IrNi₅Cu₂Al₈ intermetallic in Cmmm; PBEsol; longest distance from Cu to its first shell of neighbours: 2.518 Å
CoCu in P-6m2; PBEsol; longitudinal speed of sound in a polycrystal: 5.566 km/s; transverse speed of sound in a polycrystal: 2.788 km/s; elastic Debye temperature: 419.9 K
Ba2ZrSnO6 in P4/mmm; MACE-MPA-0 (machine-learned potential); elastic constant C44: 79.18 GPa; Poisson's ratio (Hill average): 0.250; longitudinal speed of sound in a polycrystal: 6.234 km/s; transverse speed of sound in a polycrystal: 3.598 km/s; elastic Debye temperature: 481.8 K
indium gallium aluminum phosphide (InGaAlP₃) in P3m1, applied [11̄00]–[0001] shear of +3.6%; HSE06@PBE; computed smallest direct gap: 1.712 eV
rubidium copper chloride (Rb₂CuCl₄) in Cmce; PBEsol; largest spin moment on one atom: 0.475 μB
6H-SiC in P63mc, +1% biaxial strain in the (10-10) plane; Tersoff (force field); volume: 10.5 Å³/atom; vs measured: unstrained SiC (6-layer polytype, P63mc): volume 10.36 Å³/atom (diffraction)
zirconium titanium niobium nitride (ZrTiNbN₃) in Imm2; PBEsol; volume: 10.6 Å³/atom
niobium molybdenum chromium nitride (NbMo₂CrN₄) in P2/m; PBEsol; shortest distance from Mo to its first shell of neighbours: 2.123 Å; longest distance from Mo to its first shell of neighbours: 2.200 Å
Mg₂CuGeO₄ in Cm, [001] axis strained uniaxially by -1.5%; optB88-vdW; density of states within about 0.2 eV of the Fermi level: 0.298 states/eV per atom; energy relative to the unstrained cell: 0.857 meV/atom; uniaxial stress, positive in tension: -1.537 GPa
InAgO in C2/c; SevenNet-0 (machine-learned potential); energy of formation: -0.44 eV/atom
vanadium molybdenum nitride (VMoN₂) in P3m1; r2SCAN; density of states within about 0.2 eV of the Fermi level: 0.405 states/eV per atom
Hg2SeTe in R3m, at 6 GPa; Stillinger-Weber (force field); volume: 27.5 Å³/atom
lithium barium arsenide (LiBaAs) in P6̄m2; PBEsol; volume: 26.3 Å³/atom
Fe₂Co₃Ni intermetallic in Cm, (100)-plane biaxial strain: +0.75%; EAM (force field); volume: 11.4 Å³/atom
InGaSeTe in Fmmm; PBEsol; lowest optical phonon at the zone centre (negative if imaginary): -48.59 cm⁻¹
orthorhombic ZnSiN₂, applied [010]–[001] shear of +6.75%; PBE; mean distance to the nearest neighbour: 1.826 Å; shortest distance from N to its first shell of neighbours: 1.733 Å; longest distance from N to its first shell of neighbours: 1.774 Å